Calculated properties

Calculations on Na2LiNpS4 (P2/m, No. 10) with r²SCAN yield an effective mass of electrons along the crystallographic b axis of 3.4 m₀ and a me* (5° from [101]) of 14 m₀.
Calculations on C19H16ClRh (C2, No. 5) with HSE06 yield a computed minimum vertical gap between the valence and conduction bands of 3.08 eV and a computed band gap with SOC of 3.04 eV.
Calculations on RbInNpCl6 (P42nm, No. 102) with r²SCAN+rVV10 yield a formation energy relative to the convex hull of 151 meV per atom, a cohesive energy of the solid of 3.77 eV per atom, a mass density of 3.32 g cm⁻³ and a SOC-corrected formation energy of -1.953 eV per atom.
With r²SCAN, we obtain for Ta4Nb3Au (Pmmm) a volume-specific absorption cross-section σ_abs/V of a small sphere in H₂O (400–700 nm) of 15 μm²/μm³ and a volume-specific absorption cross-section σ_abs/V of a small sphere in H₂O (700–1350 nm) of 3.6 μm²/μm³.
Calculations on Ca3Ga2Ge3 (Cmcm) with r²SCAN yield an avg. Im ε_inter for λ from 800 to 2500 nm of 18.
With r²SCAN, we obtain for SrNi2In5 (Immm, No. 71) a volume of 22.1 Å³ per atom.
With r²SCAN, we obtain for Zr5Mn4Al (Pmmm, No. 47) a formation energy per atom of -0.11 eV per atom.
In the lab, HgO (Pnma) shows a bulk modulus of 44 GPa (powder, high-pressure X-ray diffraction). With r²SCAN+rVV10, we obtain for cinnabar-type HgO a hydrostatic pressure coefficient of the energy gap of -68.1 meV/GPa, a computed volume deformation potential of the band gap aV of 3.13 eV, a computed rate of change of the minimum vertical gap with the natural logarithm of volume of 2.58 eV and a K of 46.0 GPa.
With r²SCAN+rVV10, we obtain for Cs4LaAc3Se8 (R-3m, No. 166) an average Bader volume of Cs of 40.0 Å³, an average Bader volume of La of 23.0 Å³, an average Bader volume of Ac of 26.3 Å³ and an average Bader volume of Se of 42.4 Å³.
Calculations on Ca3RhC4 (C2/m) with r²SCAN yield an elastic constant C44 of 46.0 GPa, an elastic constant C55 of 36.4 GPa, an elastic constant C66 of 9.9 GPa, an elastic constant C15 of -46.7 GPa, an elastic constant C25 of 7.6 GPa and an elastic constant C35 of 15.9 GPa.
Calculations on Sr2InSn5 (Immm, No. 71) with r²SCAN yield an In NQCC (absolute value) of 124 MHz and a highest zero-field quadrupole resonance frequency of the In nuclei of 20.2 MHz.
With r²SCAN, we obtain for Mo5Cr4 (I4/mmm, No. 139) a formation energy per atom of 0.13 eV per atom.
Calculations on V4InGaN2 (P-6m2, No. 187) with r²SCAN yield a Drude plasma frequency of 2.92 eV, a Fermi-surface rms average of vF of 2.70 ×10⁵ m/s, a figure of merit ρ0λ of 16.3 ×10⁻¹⁶ Ω m², a minimum unscreened plasma frequency of 0.86 eV, a largest intraband plasma frequency of 3.53 eV and a ρ0λ along the best axis of 11.2 ×10⁻¹⁶ Ω m².
Calculations on Tl3Sm2DyS6 (C2/m, No. 12) with r²SCAN+rVV10 yield an electron DOS mass mde of 3.9 m₀, a conduction-band effective DOS at 300 K of 1.9e+20 cm^-3, a CB1–CB2 separation of 0.04 eV, an effective mass of holes of 0.36 m₀, a valence-band density-of-states effective mass of 0.39 m₀ and an effective density of states for holes at T = 300 K of 6e+18 cm^-3.
Calculations on In4SnSe4 (Pa-3, No. 205) with r²SCAN+rVV10 yield a volume of 28.9 Å³ per atom.
With r²SCAN+rVV10, we obtain for BaZrBr6 (C2/m, No. 12) a Zr NQCC (absolute value) of 1.55 MHz and a highest zero-field quadrupole resonance frequency of the Zr nuclei of 0.427 MHz.